With HSE06, we obtain for NaTbSi2O6 (P-1) (remark: 4f levels left out) a calculated least direct gap of 6.05 eV.
Calculations on a (010) slab of Sb3O2F5 (P2/c) with r2SCAN+rVV10 yield an ionization energy of 6.88 eV.
With r²SCAN, we obtain for a (111) slab of Fe3Al2B2 (Cmmm) (no spin) a work function of 4.97 eV.
With r²SCAN, we obtain for a (331) slab of C15 YAl2 a work function of 3.43 eV.
With r²SCAN, we obtain for a (103) slab of Co2GaAl (P4/mmm) a work function of 4.48 eV.
With r²SCAN, we obtain for alpha-cristobalite SiO2 a density of 2.32 g/cm³, an energy above competing phases of 7 meV/atom and a cohesive energy of 6.46 eV/atom. In experiments on it, the density is 2.26 g/cm³ (cristobalite, X-ray density, phase in fly ash sintered at 1200 C, X-ray diffraction) and the cohesive energy is 6.377 eV per atom (α-cristobalite, 0 K).
Calculations on a (110) slab of PtCrSbO6 (P4_2nm) with r²SCAN yield a surface energy of 1.30 J/m2.
Calculations on Rb2BaNb2O7 (I4/mmm) with r²SCAN yield a formation energy of -2.86 eV/atom.
Calculations on NaNdPt4 (F-43m) with r2SCAN+rVV10 yield a formation energy of -0.88 eV/atom.
With r²SCAN, we obtain for ScMg2In3 (Cmmm) a net magnetic moment of 0.00 μB/atom.
With r2SCAN+rVV10, we obtain for a (11-1) slab of SnXe7I8F56 (C2/m) (remark: perhaps lowered by a distortion) a surface energy of 0.21 J/m2.
Calculations on OsSbTe (P2_1/c) with r2SCAN+rVV10 yield a volume of 22.3 Å³/atom.
With RPBE, we obtain for a (211) slab of CaCu4P2 (P4_2/mnm) (slab: large) an adsorption energy of H by RPBE of -0.403 eV.
Calculations on Sm2Ge2O7 (C2/m) with r²SCAN yield a volume of 14.8 Å³/atom.
Calculations on the (132) surface of Ta7Nb8IrC16 (P-1) with r²SCAN yield a work function of 3.80 eV.
Calculations on the (111) surface of Ta5Ga3 (I4/mcm) with r²SCAN yield a surface energy of 2.48 J/m2.
With r²SCAN, we obtain for ScTaGe (I4/mmm) (remark: the magnetic order is undecided) a largest atomic moment of 0.18 μB, a magnetisation of 0.00 T, a size of the spin polarisation at Fermi level of 0.00 % and a lead of parallel spins over the best other order of -3 meV per magnetic atom.
With PBE0, we obtain for Ba16Hf7MoO32 (P4/mmm) (remark: the magnetic order is undecided) a net magnetic moment of 0.04 μB/atom.
Calculations on Ca2Ti3O8 (C2/m) with r²SCAN yield an electrons' distance to the next band at their edge of 0.23 eV, a holes' least distance to the next band, among the states near their edge of 0.11 eV, a hole mass in the lightest direction of 1.99 mₑ, a hole mass in the heaviest direction of 2.70 mₑ, a distance from the holes' edge to the other spin's of 0.00 eV and a holes' distance to the next band at their edge of 0.28 eV.
Calculations on chalcopyrite AgAlSe2 with HSE06 yield a calculated least direct gap of 2.34 eV and a calculated band gap with spin-orbit coupling of 2.29 eV. Measurements on AgAlSe2 (I-42d) find a band gap of 2.55 eV and a band gap of 2.7 eV (powder, diffuse reflectance).
With r²SCAN, we obtain for Ca3Pd2O7 (Cmc2_1) a formation energy of -1.92 eV/atom.
Calculations on a (100) slab of Sr3Al2O6 (P2_1/c) with band alignment in G0W0 (on r2SCAN's bands) yield an ionisation energy by G0W0 at the most stable face of 5.22 eV and an electron affinity by G0W0 of -1.42 eV.
With HSE06, we obtain for Zn2SnS4 (I-42m) a calculated band gap of 2.89 eV.
With r²SCAN, we obtain for CuGa2AsTe2 (I-4m2) a formation energy of -0.36 eV/atom.